Calculated properties

When Ba₃Lu₄O₉ (#146) (temperature: 300) is calculated with HSE06, the κph at room temperature along the most thermally conductive direction, from the BTE at the HSE06 level is 1.55 W m⁻¹ K⁻¹, the average lattice thermal conductivity without isotope scattering at room temperature from the Boltzmann transport equation using HSE06 is 1.46 W m⁻¹ K⁻¹, the 4-phonon scattering normalised by total scattering for heat-transporting modes at room temperature (phonon Boltzmann equation, HSE06 hybrid DFT) is 8.5 %, the phonon mean-free-path at a normalised accumulated thermal conductivity of 0.5 at room temperature (Peierls–Boltzmann equation, HSE06) is 5.7 nm, the BTE-calculated a-axis lattice thermal conductivity κL at room temperature at the HSE06 level is 1.41 W m⁻¹ K⁻¹ and the κL along b at room temperature (BTE, HSE06) is 1.41 W m⁻¹ K⁻¹. In the lab, GeS (Pnma) shows an electronic permittivity of 14.8 (along c). We ran r2SCAN on GeS (#36) and found that its r2SCAN-calculated ε_inf is 6.55. When AlNbO4 (I41md) is calculated with r2SCAN with the gap of HSE06, with independent particles, the film k at 193 nm is 1.48 and the n (film, λ = 193 nm) is 2.24. When MgAl₂SiAs₄ (#31) (temperature: 300) is calculated with Boltzmann equation in r2SCAN, the orientationally averaged κ_lat at room temperature from r2SCAN is 28.3 W m⁻¹ K⁻¹, the lattice thermal conductivity along the least conductive direction at room temperature (BTE, r2SCAN) is 28.11 W m⁻¹ K⁻¹, the κL,max/κL,min at room temperature (r2SCAN, BTE) is 1.01, the average phonon linewidth-to-frequency ratio at room temperature from the Boltzmann transport equation with r2SCAN is 0.45 % and the coherence fraction κC/(κP + κC) at room temperature from r2SCAN BTE calculations is 0.30 %. We ran r2SCAN on parawollastonite (CaSiO₃) (#14) and found that its G is 51 GPa and its Young modulus is 131 GPa. We ran r2SCAN+rVV10 on chalcopyrite MgSiP₂(103) surface and found that its surface energy is 1.1 J m⁻². We ran Boltzmann equation in PET-MAD, on a structure that the potential relaxed and DFT didn't on NaTlZn₃O₄ (#14) (temperature: 300) and found that its MLIP-BTE ⟨κ_lat⟩ at room temperature is 0.84 W m⁻¹ K⁻¹, its maximum directional lattice thermal conductivity κ_lat at room temperature (BTE with MLIP force constants) is 0.97 W m⁻¹ K⁻¹, its MLIP-BTE phonon thermal conductivity at room temperature, minimised over all directions is 0.76 W m⁻¹ K⁻¹, its ratio of maximum to minimum directional lattice thermal conductivity at room temperature from the Boltzmann transport equation with a machine learning interatomic potential is 1.28, its direction-averaged LTC in the isotopically pure limit at room temperature (MLP-based phonon BTE) is 0.84 W m⁻¹ K⁻¹ and its average phonon linewidth-to-frequency ratio at room temperature from the Boltzmann transport equation with a machine-learned interatomic potential is 5.41 %. We ran r2SCAN+rVV10 on Li₂InGa₂Ge₂As (#156) and found that its density ρ is 5.06 g/cm3 and its cohesive energy (E_coh) is 3.22 eV per atom. We ran r2SCAN on Nb₄ReN₂ (#139) and found that its volume per atom is 13 A^3/atom. When Cs₃NiO₃ (#14) (temperature: 300) is calculated with Boltzmann equation in r2SCAN+U, the mean fractional linewidth ⟨Γ/ω⟩ at room temperature from the r2SCAN+U phonon Boltzmann equation is 6.40 % and the κC/(κP + κC) at room temperature (r2SCAN+U phonon BTE) is 43.00 %. When Cu₂HgSiTe₃S (#8) is calculated with r2SCAN+rVV10, the enthalpy of formation is -0.2 eV per atom. When Li2SnS2 (P-3m1) is calculated with HSE06, the computed energy band gap is 2.0 eV. When BaHgS2 (Pmc21) is measured, the volume is 27.86 Å³/atom (296 K, diffraction). We ran PBEsol on BaHgS₂ (#140) and found that its volume per atom is 24 A^3/atom. We ran r2SCAN on Zr₃CdO (#63) (spin-orbit: if heavy) and found that its ω_log (r2SCAN, with any SOC correction) is 16.9 meV, its r2SCAN London penetration depth λL in the clean limit, including any SOC correction is 73 nm, its r2SCAN superconducting coherence length in the clean limit, including any spin-orbit correction is 842 nm and its λ × mean-squared phonon energy from r2SCAN (SOC correction included, if any) is 209 meV². We ran r2SCAN+rVV10 on ZnSi₃As₂ (#164) and found that its density ρ is 3.93 g/cm3, its decomposition energy (negative if stable) is 153 meV/atom, its cohesive energy (E_coh) is 3.73 eV per atom and its N(EF) is 0.06 per eV per atom. We ran r2SCAN on CrRh₃O₆ (#146) and found that its enthalpy of formation is -1.3 eV per atom. We ran HSE06 on ordered Mg₀.₅Zn₀.₅Te (#160) and found that its computed smallest valence-to-conduction band separation at the same k-point is 2.34 eV and its computed E_gap with SO coupling is 2.04 eV. When BaBiCuSe3 (Pnma) is calculated with r2SCAN, the density ρ is 6.62 g/cm3, the decomposition energy (negative if stable) is 9 meV/atom and the cohesive energy (E_coh) is 3.66 eV per atom. We ran r2SCAN on TiZn₄ (#166) and found that its G is 45 GPa and its Young modulus is 118 GPa. We ran r2SCAN on Ga₈Ge(131) surface (#69) and found that its surface energy is 0.5 J m⁻². When ZrRu₃C (#221) is calculated with Meep, on r2SCAN, the wire-grid polarisation extinction ratio for 365 nm light is 45.5 dB and the wire-grid polarizer transmittance at 365 nm is 64 %. We ran r2SCAN on Mn₃GeO₈ (#47) and found that its cutoff MFP giving half of the total lattice thermal conductivity at room temperature by the BTE with the r2SCAN meta-GGA is 68.1 nm and its fractional four-phonon contribution to the inverse lifetime of heat-carrying phonons at room temperature from Boltzmann transport theory at the r2SCAN level is 3.2 %. We ran r2SCAN+U on V₂Si₄O₁₁ (#1) and found that its enthalpy of formation is -2.9 eV per atom. We ran r2SCAN on the (130) surface of MnRuSn (Cmcm) and found that its surface energy is 1.2 J m⁻².